Simulation summary

| Formula | Symmetry | System | Theory | Remark | Result | experimental value |
|---|---|---|---|---|---|---|
| Al6P2AsSb3 | Pmm2 | neutral aluminum-on-phosphorus antisite (site 2 of 2), 24 atoms per supercell, pure elements as reference | MACE-MPA-0 (machine-learned potential) | - | defect formation energy 2.7 eV | - |
| SnSb2S2Te2 | R3m | free-standing 2D crystal, 1 layer thick | DFT-HSE06 | - | calculated E_gap 0.6 eV | - |
| Ta3NbC4 | Pmmm | neutral vacancy on the carbon sublattice (site 2 of 3), supercell of 32 atoms | LAK | - | near-Fermi-level density of states (DOS, window half-width ≈ 0.4 eV) 0.312 states/eV per atom | - |
| AlGaN2 | Pmc21 | - | DFT-r2SCAN | doubtful: it includes the strain energy of another functional's geometry | mixing enthalpy with respect to P63mc GaN and P63mc AlN 2.770 meV per atom | - |
| (110) NbCoPb surface | F-43m | 10.6 Å slab | DFT-PBEsol | - | electron work function 4.3 eV | - |
| TaMoN2 | P-6m2 | neutral molybdenum-on-tantalum antisite, 36 atoms per supercell, pure elements as reference | r2SCAN+rVV10 | doubtful: it includes the strain energy of another functional's geometry | defect formation energy 1.4 eV | - |
| Li5TiP3 | P-1 | neutral lithium-on-titanium antisite, supercell of 36 atoms | DFT-HSE06 | doubtful | cell spin magnetic moment 0.000 μ_B; maximum spin magnetic moment on a single atom 0.318 μ_B | - |
| NbWC | P3m1 | tantalum dopant on a tungsten site, 1/9 substitution | DFT-PBEsol | - | substitution energy E_sub -0.8 eV | - |
| (100) Sr2Pb3 surface | P4/mbm | 8.4 Å slab | r2SCAN+D3(BJ) | - | near-Fermi-level density of states (DOS, window half-width ≈ 0.2 eV) 0.679 states/eV per atom | - |
| MgCdCu2O4 | Pm | - | DFT-r2SCAN | doubtful: it includes the strain energy of another functional's geometry | formation energy -1.2 eV/atom | - |
| hcp gadolinium metal | P6_3/mmc | - | DFT-r2SCAN | - | total magnetic moment per atom 7.9 μ_B/atom | saturation moment per atom = 7.63 μB (hcp) |
| Pd8In2Se | P4/mmm | tin dopant on an indium site, 12.5% Sn-doped | DFT (LDA) | - | lattice parameter a 3.967 Å; c-axis lattice parameter 10.86 Å; ⟨d_NN⟩ (dopant site, 12-fold coordination) 2.786 Å; change in average atomic volume 0.082 % | - |
| InGa2SbAs2 | P3m1 | neutral hydrogen in an interstitial position, supercell of 24 atoms | DFT-PBEsol | - | near-Fermi-level density of states (DOS, window half-width ≈ 0.4 eV) 0.120 states/eV per atom | - |
| tantalum disilicide | P3_212 | germanium dopant on a silicon site, 1/18 substitution | DFT-PBEsol | - | substitution energy E_sub 0.5 eV | - |
| (11-20) magnesium germanium nitride surface | P3m1 | 6.4 Å slab | PET-OMat-S (machine-learned potential) | - | specific surface energy 1.1 J/m² | - |
| Ba2SrTi3O9 | Pm | neutral Ti-on-Ba antisite (site 2 of 2), 30-atom cell, from the pure elements | DFT-r2SCAN | - | defect formation energy 3.1 eV | - |
| HfGeSi4N8 | Pm | - | optB86b-vdW | doubtful: it includes the strain energy of another functional's geometry | mixing enthalpy with respect to Pm GeSi2N4 and Pm HfSi2N4 14.65 meV per atom | - |
| (100) Pd2GeSi surface | P2_1 | 14.8 Å slab | PET-MAD-S 1.6 (machine-learned potential) | - | specific surface energy 0.7 J/m² | - |
| lithium metathioborate | I-42d | - | DFT-r2SCAN | doubtful: it includes the strain energy of another functional's geometry | formation energy -0.9 eV/atom | - |
| In2AlSb2As | P3m1 | - | PET-OMAD-S (machine-learned potential) | - | formation energy -0.1 eV/atom | - |
| 2H beta-gallium(II) selenide | - | free-standing 2D crystal, 3 ML | PBE+D3(BJ) | - | electron affinity (EA) 4.0 eV | GaSe (phase not stated): electron affinity = 3.35 eV |
| dimanganese antimonide | P4/nmm | - | SevenNet-l3i5 (machine-learned potential) | not the ground state | formation energy 0.0 eV/atom | formation enthalpy = -27 kJ/mol (give or take 0.015, at 298 K, by direct synthesis calorimetry) |
| Ga5AlAs6 | R3 | neutral Al vacancy, 48-atom cell | DFT-r2SCAN | doubtful: the moment doesn't fit the electron count, so bands are partly filled on this k-mesh | cell spin magnetic moment 1.25 μ_B; maximum spin magnetic moment on a single atom 0.127 μ_B | - |
| (010) vanadium dioxide surface | Pnma | 5.7 Å slab | PBE+U | - | maximum spin magnetic moment on a single atom 1.175 μ_B | - |